When hcp In is calculated with r²SCAN+rVV10, the net spin moment is 0.0 μB/atom.
We ran an estimate of Ce³⁺'s light (PBEsol ΔSCF and a learned potential's force constants, scaled to measurement) on CaGe₄O₉ (space group No. 5) and found that its predicted energy of the 5d–4f luminescence of Ce³⁺ is 3.25 eV.